Simulation summary

GGA-PBEsol gives In₃Mg [Pm3̄m, #221] (remark: without LO-TO splitting) a maximum zone-center phonon frequency (no LO-TO splitting) of 165 1/cm.
GGA-PBEsol predicts that MoW₃O₁₂ [Pmm2, #25] (-0.8% (001) biaxial strain) (remark: without LO-TO splitting) has a maximum zone-center phonon frequency (no LO-TO splitting) of 1052 1/cm.
GGA-PBE predicts that trigonal Te [P3₂21, #154] (uniaxially strained by +2.4% along [0001]) (remark: without LO-TO splitting) has a maximum zone-center phonon frequency (no LO-TO splitting) of 125 1/cm. Measurements on unstrained Te (crystalline tellurium (helical chains), P3121) find a highest zone-centre phonon of 144 cm⁻¹ (Raman spectroscopy).
GGA-PBE gives α-Zr [P6₃/mmc, #194] (remark: without LO-TO splitting) a maximum zone-center phonon frequency (no LO-TO splitting) of 151 1/cm.
GGA-PBEsol gives rutile GeO₂ (relaxed from the rutile structure) (remark: without LO-TO splitting) a maximum zone-center phonon frequency (no LO-TO splitting) of 817 1/cm. As measured, it has a highest zone-centre phonon of 870 cm⁻¹ (rutile, B2g Raman).
GGA-PBEsol gives In₂PAs [P4̄m2, #115] (remark: without LO-TO splitting) a maximum zone-center phonon frequency (no LO-TO splitting) of 295 1/cm.
GGA-PBE gives GaAl₂As₃ [I4̄m2, #119] (remark: without LO-TO splitting) a maximum zone-center phonon frequency (no LO-TO splitting) of 374 1/cm.
GGA-PBEsol gives MnP-type PtSi (-2% (001) biaxial strain) (remark: without LO-TO splitting) a maximum zone-center phonon frequency (no LO-TO splitting) of 414 1/cm.